crystal, symmetry, case, functional, remark, result, lab value
ZrVPt2Se8, P2/m, -, GAM, doubtful: it includes the strain energy of another functional's geometry, formation energy from the elements -0.26 eV per atom, -
InLa₂Te, R3̄m, -, r2SCAN+D3(BJ), -, density of states N(E) averaged over approximately EF ± 0.2 eV 0.510 states/eV per atom; avg. Fermi velocity vF 4.462 10⁵ m/s, -
AgIn2Cl7, R-3m, -, CAM-B3LYP, -, calculated band gap 4.11 eV, -
Au5In, P-62m, -, r2SCAN+D4, doubtful: it includes the strain energy of another functional's geometry, formation energy from the elements -0.10 eV per atom, -
Au₂SiSe₂S, Cmc2₁, -, r2SCAN+rVV10, -, directional harmonic mean hole mass ⟨1/mh*⟩⁻¹ 0.834 m_0, -
VTi₃Te₆, R3̄, -, DFT-r2SCAN, -, net magnetic moment μ 0.50 μB/atom, -
CO₂, R3̄c, pressure: 3 GPa, PET-OMAD-S+D3(BJ) (machine-learned potential), -, V/N 11.7 Å³ per atom, "CO2 (Pa-3) at ambient pressure: volume = 14.82 Å³/atom (150 K, diffraction)"
Ir₂Ag₃Ti₃, R3̄m, -, SevenNet-l3i5 (machine-learned potential), -, Voigt–Reuss–Hill shear modulus 36.60 GPa; E_Hill 102.7 GPa; elastic stiffness coefficient c11 248.2 GPa; elastic stiffness coefficient c12 161.9 GPa; elastic stiffness coefficient c13 132.4 GPa; elastic stiffness coefficient c33 242.9 GPa, -
AuAg3, Pmm2, -, AM05, doubtful, density of states N(E) averaged over approximately EF ± 0.2 eV 0.305 states/eV per atom; avg. Fermi velocity vF 10.85 10⁵ m/s, -
Zr2PbP, P63/mmc, -0.5% biaxial strain in the (10-10) plane, DFT-PBEsol, -, strain energy per atom 0.231 meV per atom; ⟨σ∥⟩ (tension positive) -0.438 GPa, -
SnPbAg₂O₄, P6̄m2, -, r2SCAN+D3(BJ), -, calculated direct band gap 0.763 eV, -
Ir₄MnSc, F4̄3m, -, DFT-PBEsol, not the ground state, V/N 16.0 Å³ per atom, -